| compound | symmetry | system | method | remark | result | expt. |
|---|---|---|---|---|---|---|
| L12 Pd3Sn | - | Zn-for-Sn substitution (Zn_{Sn}), 1 in 8 | r²SCAN | doubtful | substitution energy 0.78 eV | - |
| CoInAgCu2 | Cmcm, no. 63 | - | PBEsol | - | average distance d_avg from In to the 12 nearest atoms 2.877 Å | - |
| TiRuAgAl | I-4m2 | (100) surface, 5.6 Å film | r²SCAN | - | calculated bandgap 0.00 eV | - |
| BaAl2Sn2 | P4/nmm, no. 129 | - | r²SCAN | doubtful | average DOS within approximately ±0.2 eV of the Fermi level 0.370 states/eV per atom | - |
| Pt4PdCu4 | I4/mmm | (100) surface, 8.0 Å film | r²SCAN | - | surface energy γ 2.18 J/m^2 | - |
| InGaAsSb | Cm, no. 8 | neutral In-on-Sb antisite (In_{Sb}) (next to 2 Ga and 2 In), 36-atom cell | PBE0 | - | calculated largest gap near E_F 0.700 eV; calculated energy gap between occupied and unoccupied states 0.700 eV | - |
| MgCd4Se5 | - | (010) film, about 9 Å thick ({110} on the underlying cubic axes), with Te for the outermost Se | PBEsol | - | VBM depth below vacuum 5.32 eV | - |
| PbN3Br | Pnma | C substituting for N (site 3 of 3), 1 in 24 | HSE06 | - | calculated largest gap near E_F 1.583 eV; calculated energy gap between occupied and unoccupied states 1.452 eV; net μ_spin per cell 1 μB; largest local magnetic moment (spin contribution) 0.278 μB | - |
| YScAlInN4 | P2/m, no. 10 | neutral Sc-site vacancy (V_{Sc}), 32-atom cell | PBEsol+SOC | doubtful: the moment doesn't fit the electron count, so bands are partly filled on this k-mesh | net μ_spin per cell 2.229 μB; largest local magnetic moment (spin contribution) 0.203 μB; maximum absolute m_orb over all atomic sites 0.001 μB | - |
| Ta2NbMoSe8 | Imm2 | neutral Ta interstitial, 24-atom cell | TM | doubtful: the cells may differ in a second way, such as a distortion that only some of them made, so their differences needn't come from the stated change | average DOS within approximately ±0.4 eV of the Fermi level 0.439 states/eV per atom | - |
| L10 FePt | P4/mmm | - | PBEsol+SOC | - | average DOS within approximately ±0.4 eV of the Fermi level 0.833 states/eV per atom; largest local magnetic moment (spin contribution) 2.917 μB; maximum absolute m_orb over all atomic sites 0.065 μB | ordered moment = 2.8 μB (for Fe, by neutron diffraction, on a bulk sample) |
| Ge7SSe2Te4 | Cm, no. 8 | neutral Se-on-Te antisite (Se_{Te}) (site 3 of 4), 42-atom cell, from the pure elements | PBEsol | - | energy of formation -0.25 eV | - |
| Nb3Te4 | P63/m, no. 176 | Cu-for-Nb substitution (Cu_{Nb}), 1 in 12 | rev-vdW-DF2 | - | average DOS within approximately ±0.4 eV of the Fermi level 0.455 states/eV per atom | - |
| SnSbTe3 | P21/m, no. 11 | sheet, 2 layers | LDA | - | average DOS within approximately ±0.2 eV of the Fermi level 0.507 states/eV per atom | - |
| SrLa4Ag5 | - | (110) film, about 8 Å thick, with Zn for the outermost Ag | PBEsol | - | mean nearest-neighbor separation 3.162 Å; distance between the outermost atomic planes 5.575 Å; distance from a substituted site to the nearest host atom in the film 3.046 Å | - |
| (10-10) BaPdIn surface | P-62m, no. 189 | 20.1 Å film | r²SCAN | - | mean nearest-neighbor separation 2.951 Å; height difference between the highest and lowest nuclei in the film 19.79 Å; minimum distance between any two atoms 2.759 Å | - |